Computed values

Within PBEsol+DMFT, FeCu3C6N6 (P-31m) (on the lattice of FeAg3C6N6) is found to have a largest persistent d-electron local moment in the paramagnet of 0.916 Bohr magnetons and a max. instantaneous d moment of 1.653 Bohr magnetons.
Ga6NP5 (P3m1) was studied in GGA-PBEsol, where its volume per atom equals 19 Å^3/atom.
Within HSE06+D3(BJ), C36H30N4 (P-1) (remark: doubtful: the cell isn't fully relaxed) is found to have a volume per atom of 10 Å^3/atom. In the lab, C36H30N4 (P-1) shows a volume of 10.29 Å³/atom (296 K, diffraction).
Within GGA-PBEsol, FeSe2I (C2/m) is found to have a formation energy per atom of -0.2 eV per atom.
ZrLaNO2 (I212121) was studied in r²SCAN, where its energy difference ΔE with respect to the Pmma phase equals -139.2 meV per atom.
Within r²SCAN, Ba2Mg2Sb3 (C2/m) (+1% uniaxial strain along [001]) is found to have a volume per atom of 35 Å^3/atom.
Ag3IrSr4 (R-3m) was studied in r2SCAN+rVV10, where its formation energy per atom equals -0.2 eV per atom.
Within r²SCAN, Al3Ni4MgCa2 (P-4m2) (uniaxially strained by +1.6% along [001]) (remark: doubtful) is found to have a D(E) averaged from about 0.2 eV below to about 0.2 eV above EF of 0.582 states/eV per atom.
Within GGA-PBEsol, BiGd4SbC4 (P4/mmm) is found to have a lowest q = 0 optical phonon frequency ν_opt (minus sign if imaginary) of -349.6 1/cm.
Y3Pd3CdPb2 (Amm2) was studied in r²SCAN, where its crystallographic density Dx equals 9.216 g/cm³, its mean nearest-neighbor separation equals 2.896 Å, its lattice parameter along the a axis equals 3.746 Å, its lattice constant b equals 13.72 Å, its lattice constant c equals 7.799 Å and its average of the 12 shortest interatomic distances from the Pb site equals 3.231 Å.
Within r2SCAN+D3(BJ), As2Se3 (C2/m) (at p = 1.5 GPa) is found to have a theoretical electronic band gap of 0.7 eV. In experiments on As2Se3 (amorphous) at ambient pressure, the optical gap is 1.76 eV (298 K, Tauc gap).
Within SCAN, Pb3HgTe4 (P4/mmm) (at 8 GPa) (remark: doubtful) is found to have a refractive index n (λ = 589 nm) of 4.039.
AlTa5 (Cmmm) (uniaxially strained by +0.75% along [010]) was studied in r²SCAN, where its first-shell Ta bond distance (max.) equals 3.430 Å and its mean ε_trans equals -0.262 %.
Within HSE, CsCdCl2Br (P4/mmm) is found to have a single-crystal elastic constant C33 of 52.17 GPa, a single-crystal elastic constant C44 of 11.59 GPa, a Poisson's ratio (Voigt–Reuss–Hill average) of 0.296, a longitudinal wave velocity of the polycrystalline aggregate of 3.438 km s⁻¹, a vt (polycrystal) of 1.851 km s⁻¹ and a Debye temperature from elastic constants of 195.4 K.
Within r²SCAN, Nb2ZrPb3O9 (Cm) is found to have a formation energy per atom of -2.4 eV per atom.
RuAl2 (I4/mmm) (+1% uniaxial strain along [001]) was studied in r²SCAN, where its strain energy equals 0.948 meV per atom and its uniaxial stress σ (positive in tension) equals 2.276 GPa.